compound & space group & case & method & volume [Å³/atom] & experiment \\
\hline
Fr1 Lu1 Se2 & No. 166 & (10$\bar{1}$0) plane strained biaxially by +1.6% & r²SCAN+SOC & 32.7 & - \\
Al3 Cu1 Ir1 & No. 107 & - & r²SCAN & 13.9 & - \\
Al1 As1 Ga1 In2 P3 & No. 8 & - & GGA-PBEsol & 23.3 & - \\
hcp zirconium & - & - & EAM (force field) & 23.4 & volume = 23.28 Å³/atom (diffraction) \\
MgIrGa & I4mm & +2% biaxial strain in the (001) plane & r²SCAN & 15.3 & - \\
Ni6 Sc4 Ti1 V1 & No. 12 & 10 GPa & PET-OMAD-S (machine-learned potential) & 13.4 & - \\
Cd3MgSe4 & R3m & - & r²SCAN & 28.2 & - \\
As2 Mg6 N1 P1 & No. 225 & - & GAM & 18.5 & - \\
Ag2 Hg1 S4 Sn1 & No. 121 & uniaxially strained by -1% along [001] & MACE-MPA-0 (machine-learned potential) & 25.5 & - \\
Al7 P4 Sb3 & No. 146 & - & r²SCAN+SOC & 23.9 & - \\
C4 Mo1 Ta2 V1 & No. 25 & - & DFT-LDA & 10.3 & - \\
cobalt monoboride & No. 62 & (010) plane strained biaxially by +3% & HSE & 7.7 & unstrained CoB (Pnma): volume = 7.86 Å³/atom (diffraction) \\
WC-type ruthenium monoboride & - & - & LAK & 10.3 & - \\
In1 O6 Sc1 Zn3 & No. 160 & 8 GPa & DFT-LDA & 11.5 & - \\
CsBrF2 & R-3m & -0.75% biaxial strain in the (0001) plane & r²SCAN+D3(BJ) & 22.7 & - \\
BaPbZnO2Br2 & Cm & - & r²SCAN+rVV10 & 22.8 & - \\
Al1 Ga2 In1 P4 & No. 38 & - & MACE-MPA-0 (machine-learned potential) & 22.3 & - \\
AlSn3Cu2 & Fmm2 & -1.2% uniaxial strain along [010] & r²SCAN & 19.0 & - \\
MgGa5 & R32 & - & rev-vdW-DF2 & 18.8 & - \\
Sn3SiGe4 & Cm & - & GFN1-xTB (tight binding) & 26.9 & - \\
cubic KTO & - & - & PET-OMAD-S (machine-learned potential) & 12.7 & volume = 12.69 Å³/atom (298 K, diffraction) \\
Ba6 S1 Se3 Te2 & No. 12 & - & GGA-PBEsol & 36.8 & - \\
2H-tantalum disulfide & - & (0001) plane strained biaxially by -3% & HSE06+D3(BJ) & 17.0 & unstrained TaS2 (P63/mmc): volume = 19.18 Å³/atom (diffraction) \\
Ni1 V1 & No. 11 & uniaxially strained by -0.8% along [010] & r²SCAN & 11.6 & - \\
Ru2 Ta5 V3 W2 & No. 107 & - & GGA-PBEsol & 15.4 & - \\
NaLaRuH6 & F-43m & - & LAK & 11.0 & - \\
TaPtAl & F-43m & -1.2% uniaxial strain along [110] & GGA-PBEsol & 18.0 & - \\
Ge1 Y1 Zn2 & No. 38 & - & PET-OMat-S (machine-learned potential) & 19.0 & - \\
aluminum nitride & No. 160 & 2.5 GPa & PET-MAD-S 1.6 (machine-learned potential) & 10.3 & AlN (P63mc) at ambient pressure: volume = 10.43 Å³/atom (diffraction) \\
Nb5 Pt1 & No. 65 & - & MACE-MPA-0 (machine-learned potential) & 17.7 & - \\
HfNb2C2 & C2/m & - & mBEEF & 13.6 & - \\
Al2 As1 Ga4 Sb5 & No. 156 & - & HSE & 28.1 & - \\